First-principles data

| Crystal | Space group | Functional | Volume per atom [A^3/atom] | experimental value |
|---|---|---|---|---|
| gamma-Si3N4 | Fd-3m | DFT-HSE06 | 8.2 | Si3N4 (P63/m): volume 10.40 Å³/atom (295 K, diffraction) |